Simulation summary

When CuAu-ordered GaAs0.5Sb0.5 is calculated with PBE0, the calculated bandgap energy is 1.15 eV. In the lab, GaAs0.5Sb0.5 (alloy, F-43m) shows a band gap of 0.81 eV.
When ScHfRu2 (Immm) is calculated with DFT-HSE06, the calculated bandgap energy is 0.00 eV.
We ran DFT-HSE06 on Ta4N3 (I4/mmm) (+0.8% uniaxial strain along [001]) and found that its calculated bandgap energy is 0.00 eV.
When Li2AcAlTe2SeS (Cm) is calculated with DFT-HSE06, the calculated bandgap energy is 2.66 eV.
We ran vdW-DF3-opt1 on CaGe4O9 (C2) and found that its calculated bandgap energy is 3.14 eV.
When KAg2SbSe4 (I-42m) (ε_biax = +1% in the (100) plane, all other strains zero) is calculated with DFT-HSE06, the calculated bandgap energy is 1.11 eV.
We ran GW (G₀W₀@r2SCAN) on AgGaSe2 (AGSe) (P-4m2) (uniaxial strain ∥ [110]: +2.4%) and found that its calculated bandgap energy is 0.78 eV. Measurements on unstrained AgGaSe2 (I-42d) find a band gap of 1.79 eV.
We ran DFT-HSE06 on BaCaCu2Zn2 (P-3m1) (in the unit cell of BaCaAg2Zn2) and found that its calculated bandgap energy is 0.00 eV.
When AuAlSSe (Pm) (in the unit cell of InAlSSe) is calculated with DFT (LDA) (remark: doubtful: a control may not isolate what it is meant to, or may not be quite as described), the calculated bandgap energy is 0.00 eV.
When LaYMn2Fe2P4 (C222) is calculated with DFT-r2SCAN, the calculated bandgap energy is 0.00 eV.
We ran DFT-HSE06 on MgHg3Se2Te2 (P3m1) (at 8 GPa) and found that its calculated bandgap energy is 0.26 eV.
When Ba3FeBi2O9 (P-3m1) (at 6 GPa) is calculated with DFT-HSE06, the calculated bandgap energy is 0.00 eV.
We ran TPSS on MgTaIr2 (P4/mmm) and found that its calculated bandgap energy is 0.00 eV.
We ran r2SCAN+D3(BJ) on Ga5AlP4Sb2 (Pmm2) (biaxial ε_∥ = -1.5%, (001) plane) and found that its calculated bandgap energy is 0.67 eV.
When ordered AlP0.5Sb0.5 (R3m) (uniaxial strain ∥ [0001]: +1.5%) is calculated with DFT-r2SCAN, the calculated bandgap energy is 0.66 eV.
When Hg2AgAlTe4 (I-42m) is calculated with r2SCANh, the calculated bandgap energy is 0.95 eV.